CoFeB2 (space group Pmc2_1, #26), under uniaxial strain of +1.6% in the [001] direction by DFT-PBE => computed band gap Eg 0.00 eV
Cr2NbHf2N5 (space group R3m, #160), -3% isotropic strain within the (0001) plane by DFT (LDA) => computed band gap Eg 0.00 eV
pyrite-type ruthenium disulfide (space group Pa-3, #205) by DFT-r2SCAN => computed band gap Eg 0.76 eV; vs lab value: band gap = 1.4 eV
W2MoSi6 (space group C222), at 10 GPa by DFT-HSE06 => computed band gap Eg 0.34 eV
AlGaIn2O6 (space group R3, #146), +1.5% isotropic strain within the (11-20) plane by DFT-PBEsol => computed band gap Eg 1.90 eV
ScPb2NbO6 (space group Pmm2), +1.5% uniaxial strain along [010] by mBJ => computed band gap Eg 2.88 eV; vs lab value: unstrained ScPb2NbO6 (alloy, Pm-3m): band gap = 3.2 eV (optical absorption edge)
Cr2OSeBr2 (space group Pmm2, #25), fixed Cr2OSBr2 cell by rev-vdW-DF2 => computed band gap Eg 0.15 eV
ordered Sn0.5Si0.5O2 (space group C2, #5), +2% uniaxial deformation along [100], cell otherwise fixed by DFT-PBE => computed band gap Eg 2.85 eV
ordered Hf0.25Ti0.75O2 (space group Immm, #71), under uniaxial strain of +1.5% in the [010] direction by DFT-PBE => computed band gap Eg 1.99 eV
Fe3Li2TeO8 (space group P6_3mc, #186), under 1.5 GPa pressure by DFT-PBEsol => computed band gap Eg 0.00 eV
TiHf2ZrS8 (space group C222, #21) by DFT-PBEsol (remark: doubtful: the gap is so narrow that the bands may be crossed or inverted) => computed band gap Eg 0.11 eV
CuSnO2 (space group P4mm, #99) by r2SCAN+rVV10 => computed band gap Eg 0.00 eV